MoPt7 [I4/mmm] was studied in r2SCAN meta-GGA, where its unit-cell edge length a equals 3.937 Å, its unit-cell parameter c equals 15.80 Å, its calculated density equals 19.81 g/cm³ and its average distance from each atom to its closest neighbor equals 2.751 Å.
Pd₅Si₂ [C2/c, no. 15] was studied in r2SCAN meta-GGA, where its unit-cell edge length a equals 12.91 Å, its lattice constant b equals 5.856 Å, its unit-cell parameter c equals 5.513 Å, its calculated density equals 9.461 g/cm³, its average distance from each atom to its closest neighbor equals 2.370 Å and its β angle of the conventional unit cell equals 97.75 degrees.
As measured, Li3TaO4 (C2/c) has a = 8.508, b = 8.516, c = 9.338 Å (diffraction, on the paper's own axes). beta-Li3TaO4 [C2/c] (at 10 GPa) was studied in r2SCAN meta-GGA, where its unit-cell edge length a equals 8.231 Å, its lattice constant b equals 8.249 Å, its unit-cell parameter c equals 9.094 Å, its calculated density equals 6.434 g/cm³, its average distance from each atom to its closest neighbor equals 1.943 Å and its min. O–1NN distance equals 1.872 Å.
Within r2SCAN meta-GGA, Cd₂LaRh [Cmcm, no. 63] (uniaxially strained by +1% along [010]) is found to have a unit-cell edge length a of 4.267 Å, a lattice constant b of 9.927 Å, a unit-cell parameter c of 8.631 Å, a calculated density of 8.477 g/cm³, an average distance from each atom to its closest neighbor of 2.716 Å and a min. Rh–1NN distance of 2.588 Å.
Within r2SCAN meta-GGA, Pt3Ni3GeSi2 [I-4m2] is found to have a unit-cell edge length a of 3.794 Å, a unit-cell parameter c of 17.94 Å, a calculated density of 11.45 g/cm³, an average distance from each atom to its closest neighbor of 2.381 Å, a min. Ni–1NN distance of 2.349 Å and a d_max from Ni to its first coordination shell of 2.847 Å.
Na2Lu2SbCl5 [I4/mmm] (at 1 GPa) was studied in r2SCAN+D3(BJ), where its unit-cell edge length a equals 5.669 Å, its unit-cell parameter c equals 16.72 Å, its calculated density equals 4.296 g/cm³, its average distance from each atom to its closest neighbor equals 2.683 Å and its average nearest-neighbor distance at the 6-coordinate Lu site equals 2.743 Å.
V₂MoSn [Ama2, no. 40] (ε_biax = -1.5% in the (010) plane) was studied in r2SCAN meta-GGA, where its unit-cell edge length a equals 4.905 Å, its lattice constant b equals 7.144 Å, its unit-cell parameter c equals 6.979 Å, its calculated density equals 8.597 g/cm³, its average distance from each atom to its closest neighbor equals 2.542 Å and its min. Sn–1NN distance equals 2.730 Å.
As measured, unstrained SnO (P4/nmm) has a = 3.849, c = 4.894 Å (296 K, diffraction). As measured, unstrained SnO (tetragonal, P4/nmm) has a density of 6.446 g/cm³ (273 K). Within r2SCAN+D3(BJ), alpha-tin monoxide [P4/nmm, no. 129] (uniaxially strained by +2.4% along [110]) is found to have a unit-cell edge length a of 3.840 Å, a unit-cell parameter c of 4.746 Å, a calculated density of 6.393 g/cm³, an average distance from each atom to its closest neighbor of 2.228 Å, a min. O–1NN distance of 2.228 Å and a d_max from O to its first coordination shell of 2.228 Å.